Calculated properties

Ba3Cs6FeSb4 (space group P63/mmc) by GGA-PBE => cell length a 11.15 Å, cell parameter along the c axis 11.66 Å
Al2As3Ga (space group P3m1), uniaxial strain ∥ [1-100]: +0.8% by GGA-PBEsol => calculated energy band gap 0.99 eV
Al3P2As (space group P3m1) by r2SCAN+rVV10 => lowest zone-center optical phonon frequency (negative if imaginary) 82.46 cm^-1
WC-type MoP, (0001)-plane biaxial strain: -2.4%, cell clamped out of plane by WC => calculated energy band gap 0.00 eV; vs lab value: unstrained MoP (P-6m2): band gap 0 eV (a metal, no gap)
K3Nb2O9Ta (space group Cmmm) by GGA-PBEsol (remark: doubtful) => hole effective mass mh* harmonically averaged over directions 1.442 mₑ
HfS4Ti (space group P-4m2) by GGA-PBE (remark: doubtful: the gap is so narrow that the bands may be inverted) => conduction-band effective mass 0.14 mₑ
Al2AsSb (space group R3m), strained +4.5% in shear between [1-100] and [0001] by GW (G0W0 from PBE) => calculated energy band gap 1.27 eV
SnSi4 (space group R3m), +2.4% biaxial strain in the (0001) plane, other dimensions held by HSE => calculated energy band gap 0.71 eV
MoSe4V (space group P-6m2) by rev-vdW-DF2 => formation enthalpy -0.70 eV per atom
As4Ba4MgZn (space group I222), biaxially strained by -2.25% in the (001) plane by HSE06@PBE (remark: doubtful: the step to a band edge, which was taken from another method's bands, may not hold here) => calculated energy band gap 1.28 eV
Na2ZnGeO4 (space group Pmm2) by GGA-PBEsol => average volume per atom 10.5 A^3/atom; vs lab value: Na2ZnGeO4 (Pc): volume 13.26 Å³/atom (diffraction)
PtSe (space group P42/mmc) by MACE-MPA-0 (machine-learned potential) => lowest zone-center optical phonon frequency (negative if imaginary) 79.46 cm^-1
GeO4Si (space group C2), (001)-plane biaxial strain: +2.4%, cell clamped out of plane by GGA-PBEsol (remark: doubtful) => hole effective mass mh* harmonically averaged over directions 3.550 mₑ
Ge3O8Sn (space group Cmmm), uniaxial strain ∥ [010]: +1.2% by rigid-ion Morse (force field) => average volume per atom 10.1 A^3/atom
CuIn2Sn2 (space group C2/c), -0.5% biaxial strain in the (100) plane by GGA-PBEsol (remark: doubtful) => E_strain 0.444 meV per atom
F6GaLiPd (space group P-31c), biaxially strained by -1% in the (0001) plane by r²SCAN => cell length a 5.015 Å, cell parameter along the c axis 9.287 Å, ρ_calc 4.878 g/cm3, average nearest-neighbor distance 1.938 Å, shortest Li–X distance (X in the first shell) 1.970 Å, longest Li bond length in the first coordination shell 1.970 Å; vs lab value: unstrained F6GaLiPd (P-31c): a = 5.057, c = 9.237 Å (single crystal, single-crystal four-circle diffractometry)